- hafnium nickel silicide (HfNiSi2) (Pmn2_1): HSE06 hybrid DFT E_f -0.6 eV atom⁻¹
- Co2Fe3Ni2 intermetallic (R3m): GGA-PBEsol E_f 0.1 eV atom⁻¹
- Sc3Ni4Zn2 (C2/m): HSE06 hybrid DFT E_f -0.4 eV atom⁻¹
- NaAg6Sn2 intermetallic (P4/mmm): GGA-PBEsol E_f 0.0 eV atom⁻¹
- Hf3Cr2In3 intermetallic (Immm), spins ferromagnetic: HSE06 hybrid DFT (remark: doubtful: it includes the strain energy of another functional's geometry) E_f 0.1 eV atom⁻¹
- cadmium aluminum oxide (CdAl2O4) (R3m): DFT-LDA (remark: doubtful: it includes the strain energy of another functional's geometry) E_f -2.8 eV atom⁻¹; vs experiment: CdAl2O4 (Fd-3m): formation enthalpy -1917 kJ/mol (298 K, Kubaschewski's thermochemical tables)
- InGa2BAs4 (R3m): PET-OMat-S (machine-learned potential) E_f 0.0 eV atom⁻¹
- Cu2SiP2 (I-42d): GGA-PBEsol E_f -0.1 eV atom⁻¹
- barium platinum palladium antimonide (Ba2Pt2Pd2Sb3) (I-4m2): GGA-PBEsol E_f -0.7 eV atom⁻¹
- hafnium molybdenum silicide (Hf2MoSi2) (C2/m): r2SCAN meta-GGA (remark: doubtful: it includes the strain energy of another functional's geometry) E_f -0.7 eV atom⁻¹
- magnesium mercury sulfide (MgHg2S3) (Cc): WC (remark: doubtful: it includes the strain energy of another functional's geometry) E_f -0.6 eV atom⁻¹
- Sr6SSe3Te2 (C2/m): SevenNet-l3i5 (machine-learned potential) E_f -1.9 eV atom⁻¹
- Ni11Si5 (Pm-3m): MS-PBEl (remark: doubtful: it includes the strain energy of another functional's geometry) E_f -0.4 eV atom⁻¹
- ordered Na0.5K2.5P (P3m1): r2SCAN meta-GGA E_f -0.3 eV atom⁻¹
- RuNi6Ag3 intermetallic (P3m1): GGA-PBEsol E_f 0.2 eV atom⁻¹
- AgSbSe2 (R-3m): HSE06 hybrid DFT (remark: doubtful: it includes the strain energy of another functional's geometry) E_f -0.2 eV atom⁻¹; vs experiment: AgSbSe2 (Fm-3m): formation enthalpy -91 kJ/mol (298 K, EMF)
- tantalum vanadium cobalt silicide (TaV3Co4Si4) (Pm): r2SCAN meta-GGA E_f -0.6 eV atom⁻¹
- V2FePt9 (P4/mmm): PET-OMat-S (machine-learned potential) E_f -0.4 eV atom⁻¹
- beryllium zinc lead arsenide (BeZnPb2As4) (P1): HSE06 hybrid DFT (remark: doubtful: it includes the strain energy of another functional's geometry) E_f -0.1 eV atom⁻¹
- CSe2 (P63/mmc): PET-OMat-S (machine-learned potential) (remark: doubtful: it includes the strain energy of another functional's geometry) E_f 1.6 eV atom⁻¹
- C10H10F4N2Zn (P2_1/c): rVV10 E_f -0.6 eV atom⁻¹
- KLiTlP (R3m): GGA-PBEsol E_f -0.4 eV atom⁻¹
- indium gallium sulfide (InGa2S4) (Pm): SCAN+rVV10 (remark: doubtful: it includes the strain energy of another functional's geometry) E_f -0.7 eV atom⁻¹
- barium strontium mercury silicide (BaSrHgSi) (F-43m): r2SCAN meta-GGA E_f -0.5 eV atom⁻¹
- Ag2CdGeSSe3 (Cm): GGA-PBEsol E_f -0.3 eV atom⁻¹
- Ti2MoSe2Te4 (P3m1): HSE06 hybrid DFT (remark: doubtful: it includes the strain energy of another functional's geometry) E_f -0.7 eV atom⁻¹
- vanadium tantalum germanide (V2TaGe6) (C222): MACE-MPA-0 (machine-learned potential) E_f -0.2 eV atom⁻¹
- hafnium ruthenium iron germanide (HfRuFeGe) (F-43m): MACE-MPA-0 (machine-learned potential) E_f -0.4 eV atom⁻¹
- Ru3Ir2Co5 (P3m1): GGA-PBEsol E_f 0.1 eV atom⁻¹
- ordered Mg0.5Zn0.5Al2O4 (Amm2): DFT-LDA (remark: doubtful: it includes the strain energy of another functional's geometry) E_f -3.0 eV atom⁻¹
- hafnium molybdenum tungsten silicide (HfMoW2Si4) (Pmmm): r2SCAN meta-GGA E_f 0.0 eV atom⁻¹
- C6H14N2Te10 (P-1): GGA-PBEsol (remark: doubtful: it includes the strain energy of another functional's geometry) E_f 0.3 eV atom⁻¹